First-principles data

Crystal  Symmetry  observed  Method  Result
Ta2VCo3  R-3m  -  PET-OMat-S (machine-learned potential)  elastic constant C44 73.55 GPa; highest zone-centre vibration of the computed cell 341.9 cm⁻¹; Poisson's ratio (Hill average) 0.302; longitudinal speed of sound in a polycrystal 5.227 km/s; transverse speed of sound in a polycrystal 2.786 km/s; elastic Debye temperature 392.0 K
Na2SrMgBi2  P-4m2  -  HSE06  energy of formation -0.53 eV per atom
hcp potassium metal  P6₃/mmc  K (Im-3m): band gap = 0 eV (a metal, no gap)  PBEsol  calculated band gap 0.00 eV
monoclinic Au₄CuIn  C2/m  -  LDA  density of states within about 0.2 eV of the Fermi level 0.273 states/eV per atom